First-principles data

With LDA+SOC, we obtain for tetragonal HfTe (I41md) a calculated band gap of 0.00 eV.

With DFT (LDA), we obtain for cubic Cs2NaAlF6 (Fm-3m) (+1% biaxial strain in the (001) plane) an energy relative to the unstrained cell of 0.628 meV/atom and a mean in-plane stress, positive in tension of 0.640 GPa.

Calculations on cubic gallium orthovanadate (GaVO4) (Fd-3m) with hybrid DFT (HSE06) yield an elastic constant C13 of 186.5 GPa, an elastic constant C33 of 220.5 GPa, an elastic constant C44 of 103.6 GPa and a Poisson's ratio (Hill average) of 0.380.

Calculations on CsRbTeSe (P3m1) with MGGAC yield a calculated smallest direct gap of 1.890 eV.

With DFT-PBEsol, we obtain for monoclinic ordered Bi2S0.5Se2.5 (C2/m) a lowest optical phonon at the zone centre (negative if imaginary) of -55.41 cm⁻¹.

Calculations on orthorhombic BeHgS2 (Pmc21) with DFT (r2SCAN) yield a volume of 19.4 Å³/atom.

Calculations on monoclinic Mg2SnS3O (Cm) (+1.8% shear strain between [001] and [010]) with hybrid DFT (HSE06) yield a mean distance to the nearest neighbour of 2.233 Å, a shortest distance from Sn to its first shell of neighbours of 2.172 Å and a longest distance from Sn to its first shell of neighbours of 2.194 Å.

With CHGNet 0.3.0 (machine-learned potential), we obtain for rhombohedral Lu2AsBi (R-3m) a lowest optical phonon at the zone centre (negative if imaginary) of 40.57 cm⁻¹.

With hybrid DFT (HSE06), we obtain for hexagonal Zr2PtPdGe2 (P-6m2) a calculated band gap of 0.00 eV.

Calculations on tetragonal MoCuAl (P4/nmm) with PET-MAD-S 1.6 (machine-learned potential) yield a highest zone-centre vibration of the computed cell of 306.3 cm⁻¹.

With DFT (r2SCAN), we obtain for cubic ordered NiSn1.25Ge0.75 (P-43m) a volume of 18.3 Å³/atom.

Calculations on orthorhombic ordered PbSe0.75Te0.25 (Pmmm) with DFT-PBEsol yield a lowest optical phonon at the zone centre (negative if imaginary) of 16.83 cm⁻¹.

Calculations on monoclinic Ga2SnPbSe2 (Cm) (on the lattice of Ga2SnGeSe2) with rVV10 yield a density of states within about 0.2 eV of the Fermi level of 0.370 states/eV per atom.

Calculations on tetragonal CaAg2Ge2 (I4/mmm) (+1% uniaxial strain along [110]) with PET-MAD-S 1.6 (machine-learned potential) yield a volume of 20.5 Å³/atom. When unstrained CaAg2Ge2 (I4/mmm) is measured, the volume is 20.49 Å³/atom (diffraction).

Calculations on tetragonal BaAu2O4 (I41/a) with DFT-PBEsol yield a lowest optical phonon at the zone centre (negative if imaginary) of 85.60 cm⁻¹, a mean lattice thermal conductivity at 300 K of 10.02 W/(m K), a lattice thermal conductivity across the c axis at 300 K of 9.386 W/(m K), a lattice thermal conductivity along the c axis at 300 K of 11.28 W/(m K) and a mean lattice thermal conductivity at 300 K with a single isotope of each element of 10.04 W/(m K).

With DFT-PBEsol, we obtain for tetragonal MoZn2Al (P4/mmm) (+3% shear strain between [100] and [001]) a lowest optical phonon at the zone centre (negative if imaginary) of 167.9 cm⁻¹.

Calculations on trigonal Cr2WNi9 (P-3m1) with AM05 (remark: doubtful: it includes the strain energy of another functional's geometry) yield an energy of mixing from CrNi3 and WNi3 in the Pm-3m structure of -49.88 meV/atom.

With DFT-PBEsol, we obtain for tetragonal Mg2TiGa (P4/mmm) an energy of formation of -0.15 eV/atom.

Calculations on monoclinic zinc molybdenum oxide (ZnMoO4) (P2/c) with OFR2 yield an energy of formation of -1.89 eV/atom. In the lab, ZnMoO4 (P-1) shows a formation enthalpy of -1139.7 kJ/mol.

With DFT (r2SCAN), we obtain for orthorhombic strontium scandate (SrSc2O4) (Ama2) (remark: doubtful) a hole mass (harmonic mean over directions) of 4.797 m_e.

With HISS, we obtain for MgO2 (Pa-3) (-3% biaxial strain in the (001) plane) a calculated band gap of 8.07 eV. As measured, MgO2 (Pa-3) has an optical gap of 4.41 eV (nanostructure, UV-Vis absorption).

With DFT-PBEsol, we obtain for AgCu2SbTe4 (I-42m) (+0.75% biaxial strain in the (110) plane) a volume of 28.9 Å³/atom.

Calculations on rhombohedral NaInS2 (R3m) with DFT-PBEsol yield a bulk modulus of 51 GPa.

With hybrid DFT (HSE06), we obtain for rhombohedral BaPO3 (R3m) a density of 2.811 g/cm³, a mean distance to the nearest neighbour of 1.745 Å, a lattice constant a of 6.233 Å, a lattice constant c of 22.79 Å and a mean distance from the P site to its 6 nearest neighbours of 2.627 Å.